First-principles data

## BaRh2SnGe in I4mm
r2SCAN results
volume: 22.9 Å³/atom

## monoclinic SiPN₃ in C2/c
r2SCAN results
volume: 8.4 Å³/atom

## orthorhombic SiC in Pbca
r2SCAN results
volume: 10.8 Å³/atom
measured: SiC (R3m): volume = 10.35 Å³/atom (diffraction)

## orthorhombic VTiO₄ in Pmc2₁
r2SCAN+U results
volume: 15.9 Å³/atom

## K2IrBrF5 in Cmcm
r2SCAN results
volume: 19.1 Å³/atom

## monoclinic ScNiPr₂O₆ in P2₁/c
r2SCAN results
volume: 12.3 Å³/atom

## low-cristobalite AlPO4 in C2221
r2SCAN results
volume: 14.7 Å³/atom
measured: AlPO4 (P3121): volume = 12.86 Å³/atom (diffraction)

## tetragonal Fe₂Ac₂O₃Se₂ in I4/mmm
r2SCAN results
volume: 18.4 Å³/atom

## α-Rh₂As
PBE results
volume: 15.7 Å³/atom

## tetragonal Be₄PtIr₃La in I4mm
r2SCAN results
volume: 14.1 Å³/atom

## ScRu2B2 in I4/mmm
r2SCAN results
volume: 13.4 Å³/atom

## trigonal Zr₂NaN₃ in P-3m1
r2SCAN results
volume: 12.9 Å³/atom

## monoclinic BiCs₅O₅ in Cm
r2SCAN results
volume: 25.9 Å³/atom

## orthorhombic BiNi₃Y₃Sb₂ in Imm2
r2SCAN results
volume: 21.5 Å³/atom

## orthorhombic AuCsO in Cmcm
r2SCAN+rVV10 results
volume: 29.2 Å³/atom
measured: AuCsO (I4/mmm): volume = 26.54 Å³/atom (diffraction)

## AlSbO4 in Cmmm
PBE results
volume: 10.6 Å³/atom

## monoclinic WScO₄ in C2/m
r2SCANh results
volume: 11.4 Å³/atom

## Sr2CrO4 in I4/mmm
r2SCAN+U results
volume: 13.0 Å³/atom
measured: Sr2CrO4 (Pna21): volume = 14.80 Å³/atom (diffraction)

## rhombohedral Pt₃MgSr₂ in R-3m
PBE results
volume: 21.2 Å³/atom

## monoclinic Cr₃Fe₂Na₅S₁₀ in C2/m
r2SCAN results
volume: 18.0 Å³/atom

## MoBr2Cl4 in P-1
HSEsol results
volume: 27.4 Å³/atom

## tetragonal AlMnGe in P4/nmm
PBE results
volume: 13.3 Å³/atom
measured: volume = 15.15 Å³/atom (diffraction)

## rhombohedral Zn₁₄Ru₃La₂ in R-3m
r2SCAN results
volume: 16.3 Å³/atom

## tetragonal Tl₂Te₃ in I4₁md
r2SCAN results
volume: 44.5 Å³/atom
measured: Tl2Te3 (Cc): volume = 32.91 Å³/atom (diffraction)